Simulation summary

| Crystal | Space group | System | experiment | Theory | Remark | Result |
|---|---|---|---|---|---|---|
| PbSnSi | P3m1 | on the lattice of SnGeSi | - | DFT (PBEsol) | - | electronic density of states near the Fermi level (within about 0.4 eV) 0.359 states/eV per atom |
| W3TaS7Se | P3m1 | +4.5% shear strain between [1-100] and [0001] | - | PBE+D3(BJ) | - | electronic density of states near the Fermi level (within about 0.4 eV) 0.176 states/eV per atom; strain energy per atom 1.869 meV per atom; shear stress 0.661 GPa |
| MnFe2Ni9 | Cmmm | +1.6% biaxial strain in the (001) plane, other dimensions held | - | BLYP | - | electronic density of states near the Fermi level (within about 0.4 eV) 0.771 states/eV per atom; spin polarization around the Fermi energy -42.94 %; maximum spin magnetic moment on a single atom 3.200 μB |
| AlZr6SiC4 | P-6m2 | - | - | DFT (PBE) | - | electronic density of states near the Fermi level (within about 0.4 eV) 0.288 states/eV per atom |
| HfVO4 | P21/c | -0.8% uniaxial strain along [010] | - | DFT (PBEsol) | - | electronic density of states near the Fermi level (within about 0.4 eV) 0.419 states/eV per atom; maximum spin magnetic moment on a single atom 0.987 μB; strain energy per atom 0.353 meV per atom; σ (uniaxial, tension positive) -1.190 GPa |
| W3NbS8 | P-6m2 | +1.2% biaxial strain in the (0001) plane | - | revPBE | doubtful: the average over energy may be far from the value at the Fermi level itself, and can even change the other way | electronic density of states near the Fermi level (within about 0.4 eV) 0.188 states/eV per atom |
| MoW3GeSi7 | Amm2 | +3% biaxial strain in the (010) plane | - | DFT (PBEsol) | - | electronic density of states near the Fermi level (within about 0.4 eV) 0.192 states/eV per atom |
| Mo2WN3 | P-3m1 | -1.6% biaxial strain in the (0001) plane | - | vdW-DF-cx | - | electronic density of states near the Fermi level (within about 0.4 eV) 0.463 states/eV per atom |
| Ru2SnPb3O9 | P4/mmm | +2% biaxial strain in the (100) plane | - | DFT (PBEsol) | - | electronic density of states near the Fermi level (within about 0.4 eV) 0.405 states/eV per atom; spin polarization around the Fermi energy -14.14 %; maximum spin magnetic moment on a single atom 0.931 μB; strain energy per atom 10.43 meV per atom; direction-averaged in-plane stress σip (positive for tension) 6.123 GPa |
| Cu2Ni4PtCo | P3m1 | at 2.5 GPa | - | DFT (PBE) | - | electronic density of states near the Fermi level (within about 0.4 eV) 1.174 states/eV per atom; spin polarization around the Fermi energy -63.35 %; maximum spin magnetic moment on a single atom 1.715 μB |
| SnVS4 | P2/m | - | - | rVV10 | not the ground state | electronic density of states near the Fermi level (within about 0.4 eV) 0.516 states/eV per atom; maximum spin magnetic moment on a single atom 0.865 μB |
| VSe2 | P-3m1 | +2.25% biaxial strain in the (0001) plane | - | DFT (LDA) | - | electronic density of states near the Fermi level (within about 0.4 eV) 0.689 states/eV per atom; maximum spin magnetic moment on a single atom 0.621 μB |
| ReWO6 | Fm-3m | - | - | DFT (PBEsol) | - | electronic density of states near the Fermi level (within about 0.4 eV) 0.156 states/eV per atom; ΔE (vs. P4/mmm phase) -2.73 meV per atom |
| Mo2NbTaZr4N8 | Fmm2 | +2% biaxial strain in the (001) plane | - | DFT (PBEsol) | - | electronic density of states near the Fermi level (within about 0.4 eV) 0.353 states/eV per atom; strain energy per atom 15.70 meV per atom; direction-averaged in-plane stress σip (positive for tension) 11.47 GPa |
| Fe | I4/mmm | +2.4% uniaxial strain along [001] | unstrained Fe (γ, Fm-3m): ordered moment 0.7 μB (for Fe, neutron diffraction) | DFT (r2SCAN) | - | electronic density of states near the Fermi level (within about 0.4 eV) 1.085 states/eV per atom; maximum phonon frequency at Γ (simulation cell) 295.0 cm-1; maximum spin magnetic moment on a single atom 2.550 μB; strain energy per atom 4.014 meV per atom; σ (uniaxial, tension positive) 5.038 GPa |
| Hf2Zr4C3N3 | C2/m | +2.4% biaxial strain in the (100) plane | - | DFT (PBE) | - | electronic density of states near the Fermi level (within about 0.4 eV) 0.260 states/eV per atom; strain energy per atom 22.40 meV per atom; direction-averaged in-plane stress σip (positive for tension) 11.65 GPa |
| Mo5B2Si (T2) | - | - | - | revPBE | - | electronic density of states near the Fermi level (within about 0.4 eV) 0.623 states/eV per atom |
| Cr3Mo4TiN8 | P3m1 | at 6 GPa | - | DFT (r2SCAN) | - | electronic density of states near the Fermi level (within about 0.4 eV) 0.523 states/eV per atom |
| ordered NiGe0.125Si0.875 | R3 | - | - | vdW-DF-cx | - | electronic density of states near the Fermi level (within about 0.4 eV) 0.370 states/eV per atom |
| ZrHf5N6 | P-62m | +2.25% uniaxial strain along [0001] | - | r2SCAN+SOC | - | electronic density of states near the Fermi level (within about 0.4 eV) 0.275 states/eV per atom |
| NdMg | P4/mmm | +1% biaxial strain in the (001) plane | NdMg (Pm-3m): ordered moment 2.56 μB (for Nd, give or take 0.1, at 1.6 K, by neutron diffraction, on a powder) | DFT (r2SCAN) | - | electronic density of states near the Fermi level (within about 0.4 eV) 1.676 states/eV per atom; maximum spin magnetic moment on a single atom 3.134 μB; strain energy per atom 12.40 meV per atom; direction-averaged in-plane stress σip (positive for tension) -0.116 GPa |
| CSi2 | P3m1 | - | - | DFT (LDA) | - | electronic density of states near the Fermi level (within about 0.4 eV) 0.234 states/eV per atom |
| MoWTa2S8 | Cm | +0.8% biaxial strain in the (001) plane | - | rev-vdW-DF2 | - | electronic density of states near the Fermi level (within about 0.4 eV) 0.393 states/eV per atom |
| CaZrRh2In10 | Pmmm | -3.6% uniaxial strain along [001], other dimensions held | - | DFT (PBE) | - | electronic density of states near the Fermi level (within about 0.4 eV) 0.395 states/eV per atom; strain energy per atom 11.48 meV per atom; σ (uniaxial, tension positive) -4.656 GPa |
| ZnAuMn2 | P4/mmm | - | - | DFT (PBE) | - | electronic density of states near the Fermi level (within about 0.4 eV) 0.677 states/eV per atom; maximum spin magnetic moment on a single atom 3.614 μB |
| Mo2CoNiP2 | P-62m | at 6 GPa | - | DFT (r2SCAN) | - | electronic density of states near the Fermi level (within about 0.4 eV) 0.547 states/eV per atom |
| Mo3ReS4Te4 | P3m1 | - | - | DFT (LDA) | - | electronic density of states near the Fermi level (within about 0.4 eV) 0.279 states/eV per atom |
| Bi2Se | P-3m1 | +2% biaxial strain in the (10-10) plane | - | revPBE | doubtful | electronic density of states near the Fermi level (within about 0.4 eV) 0.462 states/eV per atom |
| Nb3Te4 | P63/m | +1.5% biaxial strain in the (0001) plane, other dimensions held | - | DFT (PBEsol) | - | electronic density of states near the Fermi level (within about 0.4 eV) 0.441 states/eV per atom |
| Ir3La | R-3m | -0.8% biaxial strain in the (0001) plane | - | optB88-vdW | doubtful: the average over energy may be far from the value at the Fermi level itself, and can even change the other way | electronic density of states near the Fermi level (within about 0.4 eV) 0.851 states/eV per atom |
| CaLaAuSi3 | Amm2 | on the lattice of BaLaAuSi3 | - | DFT (PBE) | doubtful | electronic density of states near the Fermi level (within about 0.4 eV) 0.426 states/eV per atom |
| ZrHf5CN5 | Cm | -0.8% uniaxial strain along [001] | - | DFT (PBEsol) | - | electronic density of states near the Fermi level (within about 0.4 eV) 0.278 states/eV per atom; strain energy per atom 0.850 meV per atom; σ (uniaxial, tension positive) -3.096 GPa |